BLYP run on Fe₃Co₃Si₂ (R3m), (0001) biaxial strain, ε = -0.5% finished: net magnetic moment μ = 1.29 Bohr magnetons per atom [expt.: unstrained Fe1.5Co1.5Si (alloy, Fm-3m): saturation moment per atom 1.405 μB (1.8 K, SQUID magnetometry)]
MACE-MPA-0 (machine-learned potential) run on PdNi₃SiGe₃ (Pm) finished: arithmetic mean of the Voigt and Reuss shear moduli = 54.13 GPa, aggregate Young's modulus Y (VRH) = 142.7 GPa, ν_VRH = 0.318, longitudinal wave velocity of the polycrystalline aggregate = 5.085 km s⁻¹, shear sound speed (polycrystalline) = 2.626 km s⁻¹, Debye temperature ΘD from the average sound velocity = 363.4 K
LDA run on PdNi9Al2 (P4/mmm) finished: theoretical bandgap = 0.00 eV
PBEsol run on C14 TiZn₂, (0001) biaxial strain, ε = +1.5% (remark: doubtful) finished: density of electronic states g(E) within roughly 0.4 eV on either side of the Fermi level = 1.103 states/eV per atom
LDA run on B1 PbSe finished: cell volume per atom = 27.0 Å³ per atom [expt.: volume 28.71 Å³/atom (diffraction)]
PBE run on Li2MnV3O8 (P63mc) finished: net magnetic moment μ = 0.57 Bohr magnetons per atom
PBEsol run on Li₆SiWS₈ (P-42m) finished: cell volume per atom = 26.5 Å³ per atom
GW (G0W0@PBE) run on Mg3ZnO4 (Pm-3m), -0.5% uniaxial strain along [110] finished: theoretical bandgap = 4.23 eV
GW (G0W0@PBE) run on MgO (Fm-3m), (111) biaxial strain, ε = +0.8% finished: theoretical bandgap = 6.68 eV [expt.: unstrained MgO (rock salt, Fm-3m): band gap 7.7 eV]
CHGNet 0.3.0 (machine-learned potential) run on Ba₂NF (P-3m1), (0001) biaxial strain, ε = +1.5% finished: cell volume per atom = 24.5 Å³ per atom
PBE run on RuFe (Pm-3m) finished: formation energy per atom = 0.18 eV per atom
MACE-MPA-0 (machine-learned potential) run on Ba₂ZrSnO₆ (Fm-3m) finished: longitudinal wave velocity of the polycrystalline aggregate = 6.263 km s⁻¹, shear sound speed (polycrystalline) = 3.605 km s⁻¹, Debye temperature ΘD from the average sound velocity = 483.3 K
LDA run on Co₇Si₄ (P-6m2), FM ordering finished: theoretical bandgap = 0.00 eV
SevenNet-0 (machine-learned potential) run on MgZnCl₄ (Cmmm) finished: cell volume per atom = 22.4 Å³ per atom
r2SCAN run on Sr₂MgWO₆ (I4/m), (001) biaxial strain, ε = -2% finished: total (electronic + ionic) dielectric constant = 18.7
revPBE run on Co₂CTe (Pmn2₁) finished: density of electronic states g(E) within roughly 0.2 eV on either side of the Fermi level = 0.646 states/eV per atom
SevenNet-0+D3(BJ) (machine-learned potential) run on YGaAlN₃ (I4mm) (remark: without LO-TO splitting) finished: highest optical phonon frequency at Γ = 735 cm^-1
GFN1-xTB (tight binding) run on W₄S₅Se₃ (P3m1), -3% biaxial strain parallel to (0001), zero out-of-plane strain finished: theoretical lowest direct bandgap = 1.532 eV
PBE run on β-NiZn (Pm-3m) finished: cell length a = 2.891 Å, density ρ = 8.528 g/cm3, average nearest-neighbor distance = 2.504 Å [expt.: a = 2.91 Å (CsCl type)]
GLLB-SC run on defect chalcopyrite HgGa₂Se₄, (110) biaxial strain, ε = -3% finished: harmonic mean of the directional hole effective masses = 0.281 m₀
PBE run on bcc Fe (Im-3m) (remark: doubtful) finished: longitudinal wave velocity of the polycrystalline aggregate = 6.091 km s⁻¹, shear sound speed (polycrystalline) = 3.222 km s⁻¹, Debye temperature ΘD from the average sound velocity = 477.6 K [expt.: longitudinal speed of sound 5950 m/s, or 5.95 km/s (298 K, electrolytic iron), transverse speed of sound 3200 m/s, Debye temperature 470 K (compiled low-temperature limit)]
PBE+D3(BJ) run on Hf2ZrS6 (P-3m1), -1.5% biaxial strain in the (0001) plane finished: cell volume per atom = 21.1 Å³ per atom
PBE+U run on NaVMo₂O₈ (C2/c) finished: formation energy per atom = -2.20 eV per atom
PBE run on wurtzite GaP (P63mc), +2% biaxial strain in the (0001) plane finished: strain energy per atom = 8.890 meV/atom, average in-plane stress (tensile positive) = 3.430 GPa
PET-OMAD-S+D3(BJ) (machine-learned potential) run on CdZnSe₂ (R3m), +2% biaxial strain parallel to (0001), zero out-of-plane strain finished: frequency of the lowest Γ-point optical mode (negative values denote imaginary frequencies) = 43.15 cm^-1
PBEsol run on RuNiAl₄ (I4/mmm), -1.5% biaxial strain parallel to (001), zero out-of-plane strain finished: density of electronic states g(E) within roughly 0.2 eV on either side of the Fermi level = 0.454 states/eV per atom, strain energy per atom = 6.932 meV/atom, average in-plane stress (tensile positive) = -4.755 GPa
PBE run on CdSnSi₂O₇ (C2) finished: harmonic mean of the directional hole effective masses = 1.894 m₀
LDA run on Cd₂PI (R3m), uniaxially strained by +3% along [1-100], zero transverse strain finished: strain energy per atom = 6.477 meV/atom, uniaxial stress (tension positive) = 2.279 GPa
MACE-MPA-0 (machine-learned potential) run on YNbN₂S (P-6m2), -0.5% uniaxial strain parallel to [0001] finished: frequency of the lowest Γ-point optical mode (negative values denote imaginary frequencies) = 58.97 cm^-1
PBE run on RuIr (P-6m2), -3.6% biaxial strain parallel to (0001), zero out-of-plane strain finished: average nearest-neighbor distance = 2.637 Å, shortest Ru nearest-neighbour distance = 2.637 Å, maximum first-shell bond length around ruthenium = 2.661 Å
PET-OMat-S (machine-learned potential) run on TaSi₃C₄ (P3m1), +1.6% uniaxial strain parallel to [11-20] finished: strain energy per atom = 3.345 meV/atom, uniaxial stress (tension positive) = 5.766 GPa
PBE run on Mg₃ZnSi₂O₈ (R-3m) finished: conduction-band effective mass = 0.35 m₀